γ-TiCu (space group P4/nmm); PBEsol; basal-plane ρλ 9.405 10⁻¹⁶ Ω m²; ρλ product along [001] 13.95 10⁻¹⁶ Ω m²
Nb$_{2}$TiC$_{3}$ (space group Immm); PET-OMAD-S (machine-learned potential); Voigt–Reuss–Hill shear modulus 151.8 GPa; modulus of elasticity (Hill average) 381.5 GPa; VRH Poisson's ratio 0.257; speed of sound (longitudinal, polycrystalline) 8.137 km s⁻¹; aggregate shear-wave velocity V$_{S}$ 4.656 km s⁻¹; Debye temperature from elastic constants 699.8 K
rock-salt MgS; HSE06@PBE; calculated minimum direct energy gap 4.944 eV
rock-salt CaSe (space group Fm$\bar{3}$m), at 4 gigapascals; PBE0@PBE; calculated minimum direct energy gap 4.700 eV [experimental value: CaSe (NaCl structure, Fm-3m) at ambient pressure: smallest direct gap 4.9 eV (2 K, at X)]
ZnSe, uniaxial strain ε = -2.4% along [001]; r2SCAN; cell volume per atom 22.6 Å³ per atom [experimental value: unstrained ZnSe (F-43m): volume 22.76 Å³/atom (diffraction)]
hexagonal diamond Si (space group P6$_{3}$/mmc), +0.75% [1$\bar{1}$00]/[11$\bar{2}$0] shear strain; RPBE; lowest zone-center optical phonon frequency (negative if imaginary) 106.2 cm^-1
cubic BP, uniaxial strain ε = +2.4% along [001]; PBE+D3(BJ); calculated E$_{gap}$ 1.05 eV [experimental value: unstrained BP (F-43m): band gap 2.1 eV]
rock-salt RbH (space group Fm$\bar{3}$m); PBEsol; ρ$_{calc}$ 2.760 g/cc; average nearest-neighbour interatomic distance 2.963 Å; length of lattice vector a 5.926 Å; mean bond length between the Rb site and its 6 nearest neighbours 2.963 Å [experimental value: density 2.59 g/cm³ (298 K), a = 6.052 Å (rock-salt)]